{"formula": "monoclinic GaAlSb2O8", "sg": "P2, #3", "xc": "DD-r2SCANH", "computed smallest direct gap [eV]": 4.939}
{"formula": "Hf2S3Se", "sg": "Pm", "xc": "DSH", "computed smallest direct gap [eV]": 1.950}
{"formula": "tetragonal ordered PbS0.75Se0.25", "sg": "I4/mmm, #139", "xc": "HSE06", "computed smallest direct gap [eV]": 0.767}
{"formula": "alpha-NaFeO2-type SrHfN2", "sg": "R-3m", "xc": "HSE06", "computed smallest direct gap [eV]": 1.807}
{"formula": "tetragonal ZrMgBaSe4", "sg": "P4/nbm, #125", "case": "+2.4% equibiaxial strain in (001)", "xc": "DSH", "computed smallest direct gap [eV]": 4.291}
{"formula": "monoclinic Pb5SrSe6", "sg": "C2/m, #12", "xc": "r2SCAN0", "computed smallest direct gap [eV]": 2.205}
{"formula": "KNaZn2As2", "sg": "P-3m1", "case": "on the lattice of KNaZn2P2", "xc": "HSE06", "computed smallest direct gap [eV]": 1.511}
{"formula": "GaAl5N6", "sg": "P3m1", "case": "-3% uniaxial strain along [0001]", "xc": "HSE06", "computed smallest direct gap [eV]": 4.867}
{"formula": "trigonal ordered GaP0.75As0.25", "sg": "P3m1, #156", "case": "(11-20)-plane biaxial strain: +1%, cell clamped out of plane", "xc": "HSE06", "computed smallest direct gap [eV]": 1.774}
{"formula": "pseudobrookite-type TiAl2O5", "case": "(100)-plane biaxial strain: +1.5%, cell clamped out of plane", "xc": "DD-r2SCANH", "computed smallest direct gap [eV]": 6.136}
{"formula": "monoclinic Al4SrO7", "sg": "C2/c, #15", "case": "-2% strain applied along the [010] axis", "xc": "DD-r2SCANH", "computed smallest direct gap [eV]": 7.871, "lab value": "Al4SrO7 (C2/c): optical gap 5.11 eV (powder, doped with 15% Dy3+, combustion synthesis, UV absorption)"}
{"formula": "hexagonal LuHAt2", "sg": "P63/mmc, #194", "case": "external pressure of 4 GPa", "xc": "r2SCAN+D3(BJ)", "computed smallest direct gap [eV]": 3.069}
{"formula": "CdI2-type HfSe2", "case": "external pressure of 6 GPa", "xc": "PBE0", "computed smallest direct gap [eV]": 2.548, "lab value": "HfSe2 (1T, P-3m1) at ambient pressure: smallest direct gap 2.02 eV (reflectivity)"}
{"formula": "Sc4Se3STe2", "sg": "C2", "case": "+2% biaxial strain in the (010) plane, other dimensions held", "xc": "HSE03+SOC", "computed smallest direct gap [eV]": 1.688, "energy relative to the unstrained cell [meV/atom]": 8.990, "mean in-plane stress, positive in tension [GPa]": 2.592}
{"formula": "rhombohedral ZnMgLi2N2", "sg": "R3m, #160", "xc": "DSH", "computed smallest direct gap [eV]": 3.146}
{"formula": "cubic TaAlBa2O6", "sg": "Fm-3m, #225", "case": "+1% strain applied along the [001] axis", "xc": "AK13", "computed smallest direct gap [eV]": 4.117}
{"formula": "trigonal Zn2Au2Ba3As4", "sg": "P-3m1, #164", "case": "-1.5% strain applied along the [1-100] axis", "xc": "HSE06", "computed smallest direct gap [eV]": 0.152, "energy relative to the unstrained cell [meV/atom]": 2.364, "uniaxial stress, positive in tension [GPa]": -1.756}
{"formula": "cubic TiSrO3", "sg": "Pm-3m, #221", "case": "[110]–[001] shear strain: +3.38%", "xc": "RS-DDH", "computed smallest direct gap [eV]": 3.691, "lab value": "unstrained TiSrO3 (cubic perovskite, Pm-3m): smallest direct gap 3.75 eV"}
{"formula": "monoclinic YInLi2Se4", "sg": "P2/m, #10", "xc": "DD-PBE0", "computed smallest direct gap [eV]": 1.660}
{"formula": "Zn7S4Se3", "sg": "R3m", "xc": "HSE06", "computed smallest direct gap [eV]": 2.598}
{"formula": "orthorhombic H2HgNCl", "sg": "Pmma, #51", "case": "-0.5% strain applied along the [010] axis", "xc": "GW (G0W0@HSE06)", "computed smallest direct gap [eV]": 5.252}
{"formula": "rhombohedral AuAg3TeSe", "sg": "R3, #146", "case": "-0.8% equibiaxial strain in (0001)", "xc": "HSE06", "computed smallest direct gap [eV]": 1.399, "energy relative to the unstrained cell [meV/atom]": 0.724, "mean in-plane stress, positive in tension [GPa]": -0.623}
{"formula": "rhombohedral WS2", "case": "-2.4% [1-100] uniaxial strain, lateral dimensions fixed", "xc": "optB88-vdW", "computed smallest direct gap [eV]": 2.011, "lab value": "unstrained WS2 (3R, R3m): smallest direct gap 2.06 eV (77 K, A exciton transition energy, exciton binding not added)"}
{"formula": "tetragonal SnC", "sg": "P42/mnm, #136", "case": "+1% strain applied along the [001] axis", "xc": "PBEsol", "computed smallest direct gap [eV]": 0.972}
{"formula": "orthorhombic PbNa2I4", "sg": "Cmmm, #65", "case": "+2.4% equibiaxial strain in (001)", "xc": "PBEsol+D3(BJ)", "computed smallest direct gap [eV]": 3.014}
{"formula": "tetragonal TlLi2NO4", "sg": "I-42m, #121", "xc": "r2SCAN+D3(BJ)", "computed smallest direct gap [eV]": 3.524}
{"formula": "rhombohedral RhLuF6", "sg": "R-3, #148", "xc": "PBEsol", "computed smallest direct gap [eV]": 1.925}
{"formula": "orthorhombic SnHfGe2O8", "sg": "Pmmm, #47", "xc": "DD-RSH-CAM", "computed smallest direct gap [eV]": 4.667}
{"formula": "zinc blende InP", "case": "-0.75% equibiaxial strain in (110)", "xc": "CAM-B3LYP", "computed smallest direct gap [eV]": 3.791, "lab value": "unstrained InP (zincblende, F-43m): band gap 1.34 eV (298 K, direct)"}
{"formula": "tetragonal HgCaF4", "sg": "P4/mmm, #123", "xc": "HSE12s", "computed smallest direct gap [eV]": 4.900, "median energy of the optical transitions [eV]": 13.95}
{"formula": "trigonal IrRbSe2", "sg": "P-3m1, #164", "xc": "DSH", "computed smallest direct gap [eV]": 2.484}
{"formula": "tetragonal SiS2", "sg": "I-42d, #122", "case": "+0.75% strain applied along the [110] axis", "xc": "HSE06", "computed smallest direct gap [eV]": 4.371}